DFT results

Q: What does PET-OMat-S (machine-learned potential) give for AlGa7P8 (P-4m2, tetragonal)?
A: The mean atomic volume is 20.9 Å³/atom.

Task: estimate the r2SCAN result for SnPbCs2Br6 (P4/mmm, tetragonal) (P4/mmm order with 67% unlike pairs).
Answer: mean atomic volume 40.8 Å³/atom

Q: What does EAM (force field) give for CoPd3Fe2 (Amm2)?
A: The mean atomic volume is 13.3 Å³/atom.

Task: estimate the PBE result for neodymium monosulfide (NdS) (Fm-3m, cubic).
Answer: mean atomic volume 24.2 Å³/atom
Experiment gives it a volume of 23.33 Å³/atom (diffraction).

Task: estimate the LDA result for wurtzite cadmium sulfide.
Answer: mean atomic volume 24.2 Å³/atom
As measured, it has a volume of 25.12 Å³/atom (diffraction).

Q: What does PET-OMat-S (machine-learned potential) give for fluorite-type CoSi2 (Fm-3m) (at 5 GPa)?
A: The mean atomic volume is 12.5 Å³/atom.
Experimentally, CoSi2 (Fm-3m) at ambient pressure has a volume of 12.87 Å³/atom (diffraction).

Q: What does PBEsol give for 24R-zinc sulfide (R3m, rhombohedral) (-1% uniaxial strain along [0001])?
A: The mean atomic volume is 19.1 Å³/atom.
Experimentally, unstrained ZnS (8-layer polytype, P63mc) has a volume of 19.71 Å³/atom (diffraction).

Q: What does LDA give for Ti3Pt2Nb (Pmc2_1, orthorhombic)?
A: The mean atomic volume is 15.6 Å³/atom.

Q: What does MACE-MPA-0 (machine-learned potential) give for La2RuAlO6 (P4/mmm)?
A: The mean atomic volume is 11.9 Å³/atom.

Q: What does PBE give for NbRuCo2 (P4/mmm)?
A: The mean atomic volume is 12.9 Å³/atom.

Q: What does LAK give for cubic perovskite cesium lead bromide (+1.5% biaxial strain in the (001) plane)?
A: The mean atomic volume is 43.9 Å³/atom.
Experimentally, unstrained CsPbBr3 (Pm-3m) has a volume of 40.45 Å³/atom (diffraction).

Q: What does PET-OMAD-S (machine-learned potential) give for AlGa2Sb3 (I-4m2, tetragonal)?
A: The mean atomic volume is 28.7 Å³/atom.

Q: What does PBE+D3(BJ) give for Sn2ReMoS8 (P3m1, trigonal) (-2.4% uniaxial strain along [11-20])?
A: The mean atomic volume is 19.3 Å³/atom.

Task: estimate the PBEsol result for Al2TiLuO6 (P4/mmm, tetragonal) (at 6 GPa).
Answer: mean atomic volume 9.4 Å³/atom

Q: What does r2SCAN give for rock-salt cesium iodide (-1.5% biaxial strain in the (001) plane)?
A: The mean atomic volume is 57.5 Å³/atom.
Measurements on unstrained CsI (Pm-3m) find a volume of 47.62 Å³/atom (diffraction).

Q: What does EAM (force field) give for NiCo2Fe2 (C2/m, monoclinic) (at 10 GPa)?
A: The mean atomic volume is 10.6 Å³/atom.

Q: What does PBEsol give for GaInAsBi (Pmm2, orthorhombic)?
A: The mean atomic volume is 29.8 Å³/atom.

Q: What does PBEsol give for Zr5HfN6 (Pmmm, orthorhombic)?
A: The mean atomic volume is 11.7 Å³/atom.

Q: What does MACE-MPA-0 (machine-learned potential) give for Hf2GaAgO6 (P4/mmm, tetragonal)?
A: The mean atomic volume is 13.8 Å³/atom.

Task: estimate the PET-OMat-S (machine-learned potential) result for SnSi7C8 (P3m1, trigonal).
Answer: mean atomic volume 11.2 Å³/atom

Task: estimate the EAM (force field) result for W6Ta (I4/mmm, tetragonal) (+1.5% biaxial strain in the (001) plane).
Answer: mean atomic volume 16.4 Å³/atom

Q: What does r2SCAN give for MgHgSe2 (R3m, rhombohedral)?
A: The mean atomic volume is 27.9 Å³/atom.

Q: What does PET-OMat-S (machine-learned potential) give for AlZr3C2 MAX phase (P6_3/mmc, hexagonal)?
A: The mean atomic volume is 16.0 Å³/atom.

Task: estimate the PBEsol result for lanthanum oxychloride (LaOCl) (P4/nmm, tetragonal).
Answer: mean atomic volume 18.9 Å³/atom
As measured, LaOCl (P4/nmm) has a volume of 19.47 Å³/atom (293 K, diffraction).